First-principles data

When Ba2Zn4AlGe3 (P-4m2) is calculated with r2SCAN, the volume is 22 Å³ per atom.

We ran r2SCAN+U on SrAg3Ni4O12 (Im-3) and found that its volume is 10 Å³ per atom.

We ran r2SCAN on CaLa2Cu2O7 (I4/mmm) and found that its volume is 12 Å³ per atom.

We ran r2SCAN on GdOs2B2 (Fddd) and found that its volume is 15 Å³ per atom.

When La4AuAl3 (P4/mmm) is calculated with r2SCAN, the volume is 27 Å³ per atom.

When Tl3Sr2UTe6 (C2/m) is calculated with r2SCAN+rVV10, the volume is 37 Å³ per atom.

We ran r2SCAN on Ni5MnSe8 (F-43m) and found that its volume is 19 Å³ per atom.

We ran r2SCAN+rVV10 on PtPS4 (P-1) and found that its volume is 24 Å³ per atom.

We ran r2SCAN on Li2YbTaF8 (I-4) and found that its volume is 11 Å³ per atom.

When K2GeO3 (Cmc21) is calculated with r2SCAN, the volume is 18 Å³ per atom.

We ran r2SCAN on YAgCr2O8 (I-4m2) and found that its volume is 13 Å³ per atom.

When Pb2ZnCl6 (C2/c) is calculated with r2SCAN+rVV10, the volume is 27 Å³ per atom.

We ran r2SCAN on La5MgIn6 (Immm) and found that its volume is 29 Å³ per atom.

We ran r2SCAN on Sr2RhCuAl4 (Amm2) and found that its volume is 22 Å³ per atom.

We ran r2SCAN+U+rVV10 on NaTi2I6 (C2) and found that its volume is 35 Å³ per atom.

We ran r2SCAN+rVV10 on C16H16BClFeO3 (P-1) and found that its volume is 10 Å³ per atom.

We ran r2SCAN on BaMgAg2Zn (Imm2) and found that its volume is 25 Å³ per atom.

When Y2Sc3Rh2 (C2/m) is calculated with r2SCAN, the volume is 23 Å³ per atom.

We ran r2SCAN+rVV10 on AgAu2AlTe4 (I-42m) and found that its volume is 30 Å³ per atom.

We ran r2SCAN+rVV10 on KPbRhCl6 (P-31c) and found that its volume is 28 Å³ per atom.

We ran r2SCAN on Sr2AuZn4Ga3 (P-4m2) and found that its volume is 20 Å³ per atom.

When CaNi2Zn3 (P6/mmm) is calculated with r2SCAN, the volume is 15 Å³ per atom.

When Ti2MoSi2 (P4/mbm) is calculated with r2SCAN, the volume is 15 Å³ per atom.

When NaHgMnCl6 (C2/c) is calculated with r2SCAN+U+rVV10, the volume is 24 Å³ per atom.

When C31H41ClCuN5O (P1) is calculated with r2SCAN+rVV10, the volume is 9 Å³ per atom.

We ran r2SCAN on Nb2BS MAX phase and found that its volume is 14 Å³ per atom.

We ran r2SCAN on AgF (P-6m2) and found that its volume is 14 Å³ per atom. Experiment gives AgF (Fm-3m) a volume of 14.89 Å³/atom (diffraction).

When NH4Te2·NH3 (P1) is calculated with r2SCAN+rVV10, the volume is 13 Å³ per atom.

We ran r2SCAN on Na2LaPaS4 (P2/m) and found that its volume is 24 Å³ per atom.

We ran r2SCAN on Hf2Ni3As3 (Pnma) and found that its volume is 15 Å³ per atom.

When KSc(SeO4)2 (C2/m) is calculated with r2SCAN, the volume is 16 Å³ per atom.

When Ho3NiGe2 (Pnma) is calculated with r2SCAN, the volume is 22 Å³ per atom.